First-principles data

At the DFT (r2SCAN) level, BrSV in #59 (remark: the magnetic order is undecided) shows a net magnetization of 0.7 Bohr magnetons per atom.
According to r²SCAN+rVV10, AlOCl (aluminium oxychloride) in #59 has a theoretical density of 2.95 g/cc, a decomposition energy (negative if stable) of 5 meV/atom and a cohesive energy per atom of 5.33 eV/atom. As measured, it has a density of 2.6 g/cm³ (powder, X-ray density, X-ray diffraction).
According to DFT (r2SCAN), pyrochlore cadmium osmate has an E_f of -1.2 eV/atom.
According to GW (G0W0 from HSE06), C₄K₉N₁₁ in #1 (start: HSE06) has a calculated E_gap of 6.1 eV.
According to DFT (r2SCAN), Pd3SeS3Cl2 in Cm has a theoretical density of 4.71 g/cc, a decomposition energy (negative if stable) of 27 meV/atom and a cohesive energy per atom of 3.36 eV/atom.
According to hybrid DFT (HSE06), Mg₂N₃Nb in #36 has a calculated E_gap of 3.9 eV.
At the DFT (r2SCAN) level, BGdPd₃ in #221 shows a cell volume per atom of 16 Å³ per atom. In the lab, it shows a volume of 14.25 Å³/atom (diffraction).
At the r²SCAN+rVV10 level, GdNiCuZnGa2 in Cmcm shows an E_f of -0.4 eV/atom.
According to r²SCAN+U, F₇PbV in #6 has an E_f of -2.7 eV/atom.
At the DFT (r2SCAN) level, CuTe₅YZn₃ in #156 shows an E_f of -0.8 eV/atom.
According to DFT (r2SCAN), P₃Tc in #11 has an E_f of -0.3 eV/atom.
At the r²SCAN+U+rVV10 level, Cl₃RbTi in #12 shows an E_f of -2.1 eV/atom. When Cl3RbTi (phase not stated) is measured, the formation enthalpy is -246.6 kcal/mol, or -2.139 eV/atom.
At the DFT (r2SCAN) level, grattarolaite (Fe3O3(PO4)) in R3m shows a calculated direct gap Eg^dir of 1.85 eV.
According to r²SCAN+rVV10, Co₂Cs₂PtSe₄ in #69 has a theoretical density of 6.16 g/cc, a decomposition energy (negative if stable) of 58 meV/atom and a cohesive energy per atom of 3.88 eV/atom.
At the r²SCAN+rVV10 level, Tb₂O₂Te (terbium oxytelluride) in #139 shows an E_f of -3.3 eV/atom.
At the an optimally tuned hybrid with spin-orbit coupling level, rhombohedral bismuth iodide shows a calculated E_gap of 2.2 eV. When BiI3 (R-3) is measured, the band gap is 1.69 eV (optical absorption).
At the DFT (r2SCAN) level, NaGdPt6B2 in P6/mmm shows a shear modulus G of 58 GPa and an elastic modulus of 157 GPa.
At the DFT (r2SCAN) level, Na2Si2O5 in Ccc2 shows an optical dielectric constant calculated with r2SCAN of 2.24.
According to r²SCAN+rVV10, BaZnF₄ (barium zinc fluoride) in #36 has an E_f of -3.4 eV/atom.
According to DFT (r2SCAN), Ge3VO8 in Cmmm has a cell volume per atom of 9 Å³ per atom.
At the r²SCAN+U level, CrINiO₆ in #102 shows a cell volume per atom of 11 Å³ per atom.
At the DFT (r2SCAN) level, Li₂S (lithium sulphide) in #129 shows a cell volume per atom of 15 Å³ per atom. Experiment gives Li2S (Fm-3m) a volume of 15.62 Å³/atom (diffraction).
At the DFT (r2SCAN) level, TaMnCo2 in Fm-3m shows a cell volume per atom of 13 Å³ per atom.
At the r²SCAN+rVV10 level, Ac₃LuTe₆ in #167 shows an E_f of -1.8 eV/atom.